Within r2SCAN, Y3Zn (P4/mmm) is found to have a volume of 28.3 Å³ per atom. Within r2SCAN, NbAuLi (Cmme, no. 67) (at p = 12 GPa) (remark: without LO-TO splitting) is found to have a top optical phonon of 499 cm⁻¹. Within PET-MAD-S 1.6 (machine-learned potential), Ca2SrBr6 (P-62m, no. 189) (remark: doubtful: the cell is unstable against strain in DFT) is found to have an elastic constant C11 of 17.88 GPa, an elastic constant C12 of 73.45 GPa, an elastic constant C13 of 25.80 GPa, an elastic constant C33 of 45.74 GPa and an elastic constant C44 of 20.29 GPa. Ca2BiBr (R-3m, no. 166) was studied in PBEsol, where its energy of formation equals -1.33 eV per atom. B4As3N (P-43m, no. 215) was studied in HSE06, where its theoretical band gap equals 0.93 eV. Within PET-OMat-S (machine-learned potential), Zr2CSb (R-3m, no. 166) is found to have a volume of 18.3 Å³ per atom. Rb2WOCl5 (I4mm, no. 107) was studied in MS-PBEl, where its density of states within about 0.2 eV of the Fermi level equals 0.459 states/eV per atom. Within PBEsol, Cs2NaAuO (P4/mmm) is found to have a lowest optical phonon at the zone centre (negative if imaginary) of 13.87 cm⁻¹. Ti2In (P63/mmc, no. 194) was studied in HSE06, where its volume equals 18.3 Å³ per atom. Within DD-r2SCANH, TiPtSi (F-43m, no. 216) (at p = 4 GPa) is found to have a theoretical band gap of 1.42 eV. Within BEEF-vdW, Hf2Ta2C3 (I4/mmm, no. 139) is found to have a density of states within about 0.2 eV of the Fermi level of 0.557 states/eV per atom. cupric oxide (CuO) (P42/mmc, no. 131) was studied in r2SCAN, where its lattice constant a equals 2.893 Å, its lattice constant c equals 5.126 Å, its density equals 6.156 g/cm³, its mean distance to the nearest neighbour equals 1.933 Å, its shortest distance from O to its first shell of neighbours equals 1.933 Å and its longest distance from O to its first shell of neighbours equals 1.933 Å. In the lab, CuO (C2/c) shows a density of 6.4 g/cm³ (293 to 298 K). Within PET-OMat-S (machine-learned potential), hafnium digermanide (HfGe2) (Fddd, no. 70) (remark: without LO-TO splitting) is found to have a top optical phonon of 225 cm⁻¹. KSrI3 (Cmcm, no. 63) (at p = 8 GPa) was studied in WC, where its theoretical smallest direct gap equals 3.278 eV. Within MACE-MPA-0 (machine-learned potential), LiHg2GaTe4 (I-42m) (remark: without LO-TO splitting) is found to have a top optical phonon of 267 cm⁻¹. Within HSE06, magnesium silicon nitride (MgSiN2) (I-42d, no. 122) (fixed CdSiN2 cell) is found to have a theoretical band gap of 4.60 eV. In experiments on unstrained MgSiN2 (Pna21), the band gap is 5.6 eV (X-ray emission and absorption). Within PBEsol, Ge6SiO8 (F-43m, no. 216) is found to have an energy of formation of -1.51 eV per atom. YZrN2 (C2/m, no. 12) was studied in PET-OMAD-S (machine-learned potential), where its highest zone-centre vibration of the computed cell equals 545.3 cm⁻¹. Within WC, BaMnWO6 (P312, no. 149) (uniaxial ε_[11-20] = +2%, ε⊥ = 0) is found to have a largest spin moment on one atom of 2.661 μB. Within r2SCAN, TiIrGe (P-6m2, no. 187) (-1.5% strain applied along the [0001] axis) is found to have a theoretical band gap of 0.00 eV. In experiments on unstrained TiIrGe (Pnma), the band gap is 0 eV (a metal, no gap). ZnGa3Al4 (Imm2, no. 44) was studied in v2-sregTM, where its density of states within about 0.2 eV of the Fermi level equals 0.358 states/eV per atom. CaYAsS (R3m, no. 160) was studied in r2SCAN, where its volume equals 24.3 Å³ per atom. ScAlN2 (P3m1) (at 5 GPa) was studied in r2SCAN (remark: without LO-TO splitting), where its top optical phonon equals 709 cm⁻¹. Within HSE06, TaVNbRu (Imma, no. 74) is found to have a theoretical band gap of 0.00 eV.